Computed values

Experimentally, NaO2V (C2/m) has an ordered moment of 0.98 μB (powder, for V).
Task: estimate the r2SCAN+U result for NaO2V [I4_1/amd].
Answer: largest atomic moment 1.54 μB, magnetisation 0.00 T and lead of parallel spins over the best other order -19 meV per magnetic atom

Task: estimate the r²SCAN result for CrO6RaSbSr [F-43m].
Answer: largest atomic moment 2.44 μB, magnetisation 0.00 T and lead of parallel spins over the best other order -5.7 meV per magnetic atom

Task: estimate the r²SCAN result for O4OsRb2 [P6_3/mcm].
Answer: largest atomic moment 0.58 μB, magnetisation 0.00 T and lead of parallel spins over the best other order -129 meV per magnetic atom

Q: What does r2SCAN+U give for Cl6MnZr2 [P-3m1]?
A: The largest atomic moment is 4.45 μB, the magnetisation is 0.00 T and the lead of parallel spins over the best other order is -8.7 meV per magnetic atom.

Task: estimate the r²SCAN result for AsFe2Sb [Pmmn].
Answer: largest atomic moment 2.45 μB, magnetisation 0.00 T, size of the spin polarisation at Fermi level 0.0 % and lead of parallel spins over the best other order -21 meV per magnetic atom

Task: estimate the r²SCAN result for CoGeZn [Imm2].
Answer: largest atomic moment 0.49 μB, magnetisation 0.05 T and size of the spin polarisation at Fermi level 14 %

Task: estimate the r2SCAN+rVV10 result for Cs2F6V [P-3m1] (remark: the magnetic order is undecided).
Answer: largest atomic moment 0.77 μB, magnetisation 0.07 T and lead of parallel spins over the best other order 0.0 meV per magnetic atom

Task: estimate the r2SCAN+U result for Lu3NiO6 [Cmc2_1].
Answer: largest atomic moment 1.87 μB, magnetisation 0.28 T and lead of parallel spins over the best other order 3 meV per magnetic atom

Task: estimate the r2SCAN+U result for KCoO2 [P21/c].
Answer: largest atomic moment 2.71 μB, magnetisation 0.00 T and lead of parallel spins over the best other order -182 meV per magnetic atom

Task: estimate the r²SCAN result for Eu2KLi4P4 [Immm].
Answer: largest atomic moment 6.63 μB, magnetisation 0.70 T, size of the spin polarisation at Fermi level 95 % and lead of parallel spins over the best other order 2 meV per magnetic atom

Q: What does r2SCAN+U give for BaCr(CO3)2 [I4/m]?
A: The largest atomic moment is 2.85 μB, the magnetisation is 0.00 T and the lead of parallel spins over the best other order is -328 meV per magnetic atom.

When AgAsEu (P63/mmc) is measured, the saturation moment per atom is 2.25 μB (single crystal, in a saturating field, along c, 2 K, dc magnetization at 9 T).
Task: estimate the PBE result for AgAsEu [P6_3/mmc].
Answer: largest atomic moment 6.83 μB, magnetisation 1.14 T, size of the spin polarisation at Fermi level 98 % and lead of parallel spins over the best other order 11 meV per magnetic atom